DFT results

Compound  Space group  System  Theory  Remark  Result  observed
AlO3Y perovskite  -  (100) biaxial strain, ε_∥ = +3%, ε_⊥ = 0  LAK  -  harmonic mean of the directional hole effective masses 1.063 m_0  -
post-perovskite CaO3Pt  -  shear strain of +2.25% between the [100] and [010] directions  DFT-LDA  doubtful  harmonic mean of the directional hole effective masses 1.946 m_0  -
Ag3SSe3V  R3m, no. 160  -  TASK  -  harmonic mean of the directional hole effective masses 0.731 m_0  -
LaH2Br  R-3m  -  r²SCAN+rVV10  -  harmonic mean of the directional hole effective masses 0.563 m_0  -
Mg8S16Si3Ti  Pm, no. 6  -  SOGGA  -  harmonic mean of the directional hole effective masses 0.920 m_0  -
Se2W  P-6m2, no. 187  at a pressure of 8 GPa  GFN1-xTB (tight binding)  doubtful  harmonic mean of the directional hole effective masses 0.634 m_0  Se2W (1H monolayer, P63/mmc): hole mass = 0.42 m_e (monolayer, doped, scanning SET compressibility)
BaO2Zn  P3_121, no. 152  under uniaxial strain of +2% in the [0001] direction, other dimensions fixed  GGA-PBEsol  -  harmonic mean of the directional hole effective masses 2.123 m_0; E_strain 2.330 meV/atom; uniaxial stress σ (positive in tension) 2.491 GPa  -
RaCaScSbO6  F-43m  -  r²SCAN  doubtful  harmonic mean of the directional hole effective masses 1.269 m_0  -
LiO6Ra2Re  Fm-3m, no. 225  -  r²SCAN  doubtful  harmonic mean of the directional hole effective masses 6.261 m_0  -
SnSe  P21/m  -1% uniaxial strain along [100]  vdW-DF-C09  doubtful  harmonic mean of the directional hole effective masses 0.171 m_0  unstrained SnSe (orthorhombic, distorted NaCl, Pnma): hole mass = 0.15 m_e
PbSb2O6  P-31m  -4.5% biaxial strain in the (0001) plane, other dimensions held  LAK  -  harmonic mean of the directional hole effective masses 0.640 m_0; E_strain 77.84 meV/atom; average in-plane stress (tensile positive) -19.52 GPa  -
rock salt OSr  Fm-3m, no. 225  -  DFT-LDA  doubtful  harmonic mean of the directional hole effective masses 0.814 m_0  -
Cd5Zn2Se7  R3m  +1% biaxial strain in the (0001) plane  r²SCAN  -  harmonic mean of the directional hole effective masses 0.280 m_0; E_strain 1.310 meV/atom; average in-plane stress (tensile positive) 0.895 GPa  -
paraelectric thiourea (CH4N2S)  -  under uniaxial strain of +2.4% in the [001] direction  HSE06+D3  doubtful  harmonic mean of the directional hole effective masses 1.452 m_0  -
Ba2O3Zn  Immm, no. 71  under uniaxial strain of +2% in the [100] direction  GLLB-SC  doubtful  harmonic mean of the directional hole effective masses 1.768 m_0  -
COTe  R3m, no. 160  under uniaxial strain of +2% in the [11-20] direction  rVV10  doubtful  harmonic mean of the directional hole effective masses 1.419 m_0  -
orthorhombic Ba2In2O5  -  -  GGA-PBEsol  doubtful  harmonic mean of the directional hole effective masses 0.714 m_0  -
LiBi2NbO6  P21/c  -  r²SCAN+D3(BJ)  -  harmonic mean of the directional hole effective masses 0.988 m_0  -
B6CaO12Pb2  R-3, no. 148  -  rev-vdW-DF2  -  harmonic mean of the directional hole effective masses 1.552 m_0  -
Ag2S  Cmcm  -  GGA-PBEsol  -  harmonic mean of the directional hole effective masses 0.428 m_0; G_VRH 9.53 GPa; Hill-averaged Young's modulus 26.08 GPa; Poisson's ratio (Hill) 0.369; longitudinal wave velocity of the polycrystalline aggregate 2.542 km/s  Ag2S (α, acanthite, P21/c): hole mass = 1.096 m_e (polycrystal)
BaCd2Cs2Se4  C2/m, no. 12  -  TASK  doubtful  harmonic mean of the directional hole effective masses 1.325 m_0  -
CHo2N2O2  P-3m1, no. 164  at a pressure of 20 GPa  r²SCAN  doubtful  harmonic mean of the directional hole effective masses 6.534 m_0  -
TlAgSe  P4/nmm  -  BEEF-vdW  -  harmonic mean of the directional hole effective masses 0.693 m_0; G_VRH 4.51 GPa; Hill-averaged Young's modulus 12.69 GPa; elastic stiffness constant C11 40.57 GPa; elastic stiffness constant C12 13.14 GPa  -
LaLiO6Ti2  R3, no. 146  -  r²SCAN  doubtful  harmonic mean of the directional hole effective masses 3.018 m_0  -
layered perovskite La2O7Ti2  P2_1, no. 4  -  GGA-PBEsol  -  harmonic mean of the directional hole effective masses 2.011 m_0  -
C4H7BrINTe2  Cc, no. 9  under uniaxial strain of +2% in the [001] direction  r²SCAN  -  harmonic mean of the directional hole effective masses 2.273 m_0; E_strain 0.224 meV/atom; uniaxial stress σ (positive in tension) 0.213 GPa  -
Ge3O6Sn  R3, no. 146  -  r²SCAN+rVV10  doubtful: two programs disagree under rev-vdW-DF2  harmonic mean of the directional hole effective masses 0.826 m_0  -
cotunnite-type CaF2  -  -  HLE17  doubtful  harmonic mean of the directional hole effective masses 2.966 m_0  -
AlFeMgNb  F-43m, no. 216  -  N12  doubtful  harmonic mean of the directional hole effective masses 0.578 m_0  -
Ag2AsInS4  Ama2, no. 40  -  mBEEF  -  harmonic mean of the directional hole effective masses 0.656 m_0  -
CHf2N4  P-3m1, no. 164  under biaxial strain of +2% in the (0001) plane  GGA-PBEsol  doubtful  harmonic mean of the directional hole effective masses 1.080 m_0  -
BiS3Sc  P-1, no. 2  -  r²SCAN  -  harmonic mean of the directional hole effective masses 0.491 m_0  -